TaHfRu6 (P4/mmm) by r2SCAN meta-GGA => density of electronic states g(E) within roughly 0.2 eV on either side of the Fermi level 1.141 states/eV per atom
ScInSe2 (P63/mmc), at the lattice parameters of ScInS2 by r2SCAN meta-GGA => density of electronic states g(E) within roughly 0.2 eV on either side of the Fermi level 0.123 states/eV per atom
ScYAl2N4 (P2/m) by r2SCAN meta-GGA (remark: without LO-TO splitting) => maximum zone-center phonon frequency (no LO-TO splitting) 697 cm^-1
Ga2AlPAs2 (P3m1) by PBEsol on HSE06 bands + spin-orbit coupling => electron mobility (directional average, 300 K) 264.2 cm²/(V s), μe in the basal plane at 300 K 274.9 cm²/(V s), c-axis electron mobility at 300 K 242.8 cm²/(V s), directionally averaged hole mobility at 300 K 490.7 cm²/(V s), basal-plane hole mobility at 300 K 671.8 cm²/(V s), μh,c (300 K) 128.7 cm²/(V s)
Cd4STe3 (I-42m) by Stillinger-Weber (force field) => shear modulus (VRH average) 23.46 GPa, VRH Young's modulus 60.25 GPa, c11 71.62 GPa, c12 34.03 GPa, c13 34.17 GPa, c33 70.92 GPa
hexagonal-diamond Ge (P63/mmc) by r2SCAN meta-GGA => cell length a 3.996 Å, cell length c 6.603 Å, density 5.284 g/cm^3, average nearest-neighbor distance ⟨dNN⟩ 2.452 Å, mean nearest-neighbour (NN) distance of germanium for a coordination number of 4 2.457 Å [experiment: Ge (P63/mmc): a = 3.986, c = 6.577 Å (nanostructure, synchrotron X-ray diffraction); Ge (diamond, Fd-3m): density = 5.35 g/cm³ (293 K)]
Ti3Co6Ni2Pt (C2/m) by r2SCAN meta-GGA (remark: doubtful) => formation enthalpy -0.4 eV/atom
PdCu4Sb (F-43m), at 4 GPa by MACE-MPA-0 (machine-learned potential) (remark: without LO-TO splitting) => maximum zone-center phonon frequency (no LO-TO splitting) 307 cm^-1